Calculated properties

In the lab, V2O5 (Pmmn) shows a volume of 12.91 Å³/atom (diffraction). β-vanadium(V) oxide was studied in rVV10, where its volume equals 11.6 Å³ per atom.
calcium thioaluminate (CaAl2S4) [No. 97] was studied in HSE06+BSE, where its refractive index at 589 nm with excitons equals 2.416.
Within DFT-PBEsol, As3 La6 P1 [No. 8] (+1.5% uniaxial strain along [100], other dimensions held) (remark: without LO-TO splitting) is found to have a top optical phonon of 250 cm⁻¹.
Hf1 P1 Rh1 [No. 189] was studied in MACE-MPA-0 (machine-learned potential), where its lowest optical phonon at the zone centre (negative if imaginary) equals 72.29 cm⁻¹.
Within hybrid DFT (HSE06), Bi1 K1 Mg1 [No. 129] (at 2 GPa) is found to have a volume of 31.3 Å³ per atom.
Within PET-OMat-S (machine-learned potential), Co1 In1 Mg2 Zn2 [No. 12] is found to have a lowest optical phonon at the zone centre (negative if imaginary) of 32.71 cm⁻¹.
Mo3 S4 Se2 [No. 156] was studied in r2SCAN+rVV10, where its density of states within about 0.2 eV of the Fermi level equals 0.433 states/eV per atom.
Within DFT (r2SCAN), Al2 Ga3 In1 P6 [No. 156] is found to have a lowest optical phonon at the zone centre (negative if imaginary) of 46.41 cm⁻¹, a mean lattice thermal conductivity at 300 K of 37.21 W/(m K), a lattice thermal conductivity across the c axis at 300 K of 45.52 W/(m K) and a mean lattice thermal conductivity at 300 K with a single isotope of each element of 37.99 W/(m K).
lanthanum scandate (LaScO3) [No. 187] was studied in DFT (r2SCAN), where its hole mass (harmonic mean over directions) equals 1.553 m_e.
In experiments on unstrained Al1 Cu1 (C2/m), the band gap is 0 eV (metallic, no gap). Al1 Cu1 [No. 191] (-1.2% uniaxial strain along [1-100]) was studied in WC, where its calculated band gap equals 0.00 eV.
Experiment gives GeO2 (phase not stated) a formation enthalpy of -535 kJ/mol. germania (GeO2) [No. 205] was studied in DFT-PBEsol, where its energy of formation equals -1.59 eV per atom.
Au1 B1 O2 [No. 69] was studied in DFT-PBEsol (remark: doubtful), where its static permittivity equals 6.4.
Within SG4, Ga1 Mo1 Ta2 [No. 123] is found to have an energy of formation of -0.19 eV per atom.
Within DFT (r2SCAN), Ag4 Al1 [No. 71] (at 15 GPa) is found to have a longest distance from Al to its first shell of neighbours of 2.831 Å and a change in volume of -10.01 %.
Within SevenNet-l3i5+D3(BJ) (machine-learned potential), AsOF [P-1] (at 4 GPa) is found to have a volume of 13.0 Å³ per atom.
Within SevenNet-0 (machine-learned potential), Cd1 In2 O6 Zn2 [No. 160] is found to have a bulk modulus of 127 GPa.